First-principles data

Hf2CSn MAX phase by LDA -> average DOS within approximately ±0.4 eV of the Fermi level 0.338 states/eV per atom
lithium tantalum niobium oxide Li4TaNb3O12 (R3) by SevenNet-l3i5+D3(BJ) (machine-learned potential) -> ΔE_f -2.57 eV atom⁻¹
L10 PdHg by PBEsol -> average DOS within approximately ±0.2 eV of the Fermi level 0.249 states/eV per atom, avg. Fermi velocity v_F 9.992 10⁵ m/s
ordered AlP0.2As0.8 (Cm) by PBEsol (remark: doubtful) -> m_e* 0.31 m₀
titanium oxide TiO2 (P6_222) by rigid-ion Morse (force field) -> mean atomic volume 19.2 A^3/atom [expt.: TiO2 (P42/mnm): volume 10.40 Å³/atom (diffraction)]
ZnCdS2 (P-4m2) by PET-OMAD-S+D3(BJ) (machine-learned potential) -> bulk elastic modulus 73 GPa
Ge5SiAsP5 (Cm) by PBE+D3(BJ) -> lowest ω_opt(Γ) (< 0 if imaginary) 73.93 cm-1
Mn-Rh compound MnRh (Pm-3m), (110) surface, film 12.5 angstroms in thickness by LDA -> WF 5.01 eV